## Al₈As₂Bi₂NPSb₂ (space group Pm)
PET-OMAD-S (machine-learned potential) results
Debye temperature (elastic): 252.9 K

## hafnium germanide (Hf₃Ge) (space group P1), neutral Hf-site vacancy (next to 3 Ge and 10 Hf), cell size N_atoms = 32
r²SCAN results
average nearest-neighbor outward relaxation at the defect site: 0.009 Å
largest atomic shift in the host crystal: 0.211 Å

## Co2Ag2Cu, (001) film, about 11 Å thick (on the ordered crystal's own axes), with In for the outermost Ag
r²SCAN results
net magnetic moment μ: 0.72 μ_B/atom

## Hf5TiN5 (space group C2/m), (100) surface, 14.1 Å film
r²SCAN results
density of states N(E) averaged over approximately E_F ± 0.2 eV: 0.413 states/eV per atom

## (0 0 1) intermetallic TaPt surface (space group Pmma), 9.9 Å thick layer
HSE results
calculated E_gap: 0.00 eV
experiment: bulk TaPt (phase not stated): band gap 0 eV (a metal, no gap)

## calcium cobalt phosphide (CaCo₄P₂) (space group P4₂/mnm), Zr-on-Ca substitution, site fraction 1/4
HSE results
remark: doubtful: the cell isn't fully relaxed
ΔE_sub: -1.02 eV

## Ti4GaAlN2 (space group P-6m2), (11-20) surface, 4.5 Å film
r²SCAN results
work function Φ: 3.64 eV

## AlAs₂In₂P (space group P-3m1), neutral P self-interstitial, cell size N_atoms = 24
r²SCAN results
density of states N(E) averaged over approximately E_F ± 0.4 eV: 0.228 states/eV per atom

## AgGaSTe (space group Cc), Zn-on-Ga substitution, site fraction 1/8
optB88-vdW results
remark: doubtful: it includes the strain energy of another functional's geometry
ΔE_sub: 0.56 eV

## HfSSe₇Sn₃ (space group P3m1)
r2SCAN+D3(BJ) results
calculated largest gap near E_F: 0.798 eV
calculated ε(lowest unoccupied) − ε(highest occupied): 0.798 eV

## intermetallic Ti₅Ru₄Ga (space group P4/mmm), neutral Ru-site vacancy (site 2 of 2), 40-site supercell, all Δμ = 0 relative to the elemental phases
PET-OMAD-S (machine-learned potential) results
defect formation energy: 2.66 eV

## SiTe (space group P-3m1)
rVV10 results
E_form: 0.11 eV per atom

## NaSrBi (space group P-62m)
GW (G₀W₀@PBE) results
calculated E_gap: 0.72 eV

## Pd2Al (space group Pnma), (001) surface, 11.7 Å film
r2SCAN+rVV10 results
γ_surf: 2.08 J m⁻²

## intermetallic LaPd₄Al₂ (space group I4/mmm)
M06-SX results
density of states N(E) averaged over approximately E_F ± 0.4 eV: 0.313 states/eV per atom

## Al₄In₄P₅Sb₃ (space group Pm), neutral Sb antisite on the P site (site 5 of 5), 64-site supercell, all Δμ = 0 relative to the elemental phases
AM05 results
remark: doubtful: it includes the strain energy of another functional's geometry
defect formation energy: 0.71 eV

## TlCu3S2 (space group C2/m)
HSE results
calculated smallest valence-to-conduction band gap at the same k-point: 1.372 eV

## barium hafnium tin oxide (Ba₃HfSn₂O₉) (space group P-3m1)
HISS results
calculated largest gap near E_F: 5.710 eV
calculated ε(lowest unoccupied) − ε(highest occupied): 5.710 eV

## (1 0 1) intermetallic Zr₂Co₂Cu surface (space group P4/mbm), 12.2 Å thick layer
HSE results
work function Φ: 3.45 eV

## intermetallic UGa₃ (space group Pm-3m), Cd-on-Ga substitution, site fraction 1/24
r²SCAN results
remark: doubtful: it includes the strain energy of another functional's geometry
ΔE_sub: 0.79 eV

## lanthanum gallium oxide (La₃GaO) (space group P4/mmm), neutral Ga self-interstitial, cell size N_atoms = 25
r²SCAN results
density of states N(E) averaged over approximately E_F ± 0.4 eV: 0.742 states/eV per atom

## Cu2Ga4S6IBr (space group P1)
r²SCAN results
average distance between I and its 2 nearest neighbours: 2.576 Å

## chalcopyrite copper indium selenide (space group I-42d)
PET-OMat-S (machine-learned potential) results
C44: 29.29 GPa
Poisson's ratio (Voigt–Reuss–Hill average): 0.332
v_L (polycrystal): 3.836 km s⁻¹
shear sound speed (polycrystalline): 1.926 km s⁻¹
Debye temperature (elastic): 218.9 K
experiment: Poisson's ratio 0.35 (polycrystal, 295 K, from pulse-echo speeds of sound), longitudinal speed of sound 3.77 km/s (diamond-like, literature experiment), transverse speed of sound 2.1 km/s (diamond-like, literature experiment), Debye temperature 218 K (chalcopyrite)

## intermetallic SrY₄Rh₅ (space group P4/mmm)
MACE-MPA-0 (machine-learned potential) results
E_form: -0.72 eV per atom